First-principles data

[OFR2] Lu1 Na1 Te2 (R-3m, rhombohedral): direction-averaged hole mass mh (harmonic mean) = 0.319 m0
[GFN1-xTB (tight binding)] Al1 Bi3 Se6 (R3m, rhombohedral): lowest optical-branch frequency at the BZ center (negative for an imaginary mode) = 11.00 cm-1
[HSE] Al3 As3 Ga1 Sb1 (Cm, monoclinic), -1.5% biaxial strain in the (100) plane, other dimensions held: computed energy gap = 1.41 eV
[r²SCAN] Au1 Ba2 In3 (Cm, monoclinic), -3% biaxial strain in the (001) plane (remark: without LO-TO splitting): highest phonon wavenumber at q = 0 (without LO–TO splitting) = 153 cm-1
[HSE] manganese distannide (I4/mcm, tetragonal): mean atomic volume = 22.7 Å^3/atom [experiment: volume 19.94 Å³/atom (157 K, diffraction)]
[GGA-PBEsol] Al3InAsBi3 (Pmm2): bulk modulus K = 46 GPa
[PET-MAD-S 1.6 (machine-learned potential)] Ag1 Cu2 P1 Te4 (I-42m, tetragonal): ΔHf = -0.05 eV per atom
[DFT-LDA] SbAlO2S (P4mm): lowest optical-branch frequency at the BZ center (negative for an imaginary mode) = 74.53 cm-1
[r²SCAN] CaO (Pm-3m) (remark: without LO-TO splitting): highest phonon wavenumber at q = 0 (without LO–TO splitting) = 153 cm-1 [experiment: CaO (Fm-3m): highest zone-centre phonon 295 cm⁻¹ (infrared dielectric response)]
[HSE] wurtzite GaN (P63mc): lowest optical-branch frequency at the BZ center (negative for an imaginary mode) = 146.8 cm-1
[r²SCAN] C1 Cu6 Mg2 (Fm-3m, cubic): electron-phonon coupling constant λ = 0.679, 300 K electron mean free path = 4.978 nm
[r²SCAN] TiZn2Si (C2/m): a = 5.321 angstrom, unit-cell parameter b = 5.312 angstrom, c = 3.967 angstrom, theoretical density = 6.122 g/cm^3, average distance from each atom to its closest neighbor = 2.656 angstrom, average bond length from Si to its 12 closest atoms = 2.708 angstrom
[HSE] cobalt monosilicide (Immm, orthorhombic), on the lattice of RuSi (remark: doubtful: differences from other cells or methods may come from unequal k-meshes, smearings or other settings): lowest optical-branch frequency at the BZ center (negative for an imaginary mode) = -712.2 cm-1
[HSE] Cd2 Mg2 Te5 Zn1 (R3m, rhombohedral): computed energy gap = 2.04 eV
[PET-OMat-S (machine-learned potential)] Co7Al2 (P-3m1): bulk modulus K = 178 GPa
[r2SCAN+D3(BJ)] AuH4WNS4 (I-4): mean atomic volume = 16.3 Å^3/atom
[LAK] Ir1 Rh1 (I41/amd, tetragonal): mean atomic volume = 14.5 Å^3/atom
[DFT-LDA] Pt1 Si2 Zr1 (R-3m, rhombohedral): mean atomic volume = 15.9 Å^3/atom
[SOGGA11] O4 Sc2 Zn1 (R3m, rhombohedral), at 8 GPa: mean atomic volume = 12.0 Å^3/atom
[r²SCAN] Ca2 La1 O6 Ta1 (C2/m, monoclinic): lowest optical-branch frequency at the BZ center (negative for an imaginary mode) = -37.36 cm-1, ⟨ε∞⟩ = 4.116, zero-frequency electronic refractive index (directional average) = 2.029
[GGA-PBEsol] Ag1 Pt2 Zn1 (P4/mmm, tetragonal): product of resistivity and electron mean free path in the ab plane = 8.423 10⁻¹⁶ Ω m², ρ0 × λ (∥ c) = 11.11 10⁻¹⁶ Ω m², polycrystalline Poisson's ratio ν (Hill average) = 0.358, longitudinal acoustic velocity (polycrystalline average) = 4.196 km/s, aggregate shear-wave velocity VS = 1.976 km/s, Debye temperature (elastic) = 269.4 K
[rev-vdW-DF2] Br2 Cl1 Zr1 (Ama2, orthorhombic): mean density of states in a window of roughly ±0.4 eV centred on EF = 0.718 states/eV per atom
[GGA-PBEsol] BaPt2Zn2 (I4/mmm), +2.25% shear strain between [100] and [001]: lowest optical-branch frequency at the BZ center (negative for an imaginary mode) = 60.43 cm-1
[GGA-PBEsol] Al7 P4 Sb3 (R3m, rhombohedral) (remark: without LO-TO splitting): highest phonon wavenumber at q = 0 (without LO–TO splitting) = 446 cm-1
[HSE] Cu1 Nb2 Sb3 (P-4m2, tetragonal), +1.5% uniaxial strain along [001] (remark: without LO-TO splitting): highest phonon wavenumber at q = 0 (without LO–TO splitting) = 225 cm-1
[GGA-PBEsol] Cs2 F5 Ni1 (P4/mmm, tetragonal), -2.4% uniaxial strain along [001]: maximum phonon frequency at Γ (simulation cell) = 565.0 cm-1, largest atomic spin magnetic moment = 0.574 Bohr magnetons, E(ε) − E(0) = 2.558 meV atom⁻¹, uniaxial stress σ (positive in tension) = -1.714 GPa
[GGA-PBEsol] Al1 As1 B2 Ga1 P3 (Pm, monoclinic): computed energy gap = 0.34 eV
[GGA-PBEsol] ordered In0.5Ga2.5Te2 (Cm, monoclinic): mean atomic volume = 24.9 Å^3/atom
[GGA-PBEsol] Al7As5Sb2 (I-4m2): ΔHf = -0.32 eV per atom
[r²SCAN] SrLu2O4 (Fd-3m), on the lattice of CaLu2O4: computed minimum direct band gap = 4.063 eV
[HSE] CuAlTe2 (I-42d), -2.4% biaxial strain in the (001) plane: computed minimum direct band gap = 2.282 eV, E(ε) − E(0) = 7.279 meV atom⁻¹, mean in-plane stress σ∥ (positive = tensile) = -1.796 GPa [experiment: unstrained CuAlTe2 (I-42d): band gap 2.06 eV (approximate)]
[r²SCAN] Al1 As1 Ga4 N4 (I-4m2, tetragonal), at 5 GPa: mean density of states in a window of roughly ±0.2 eV centred on EF = 0.067 states/eV per atom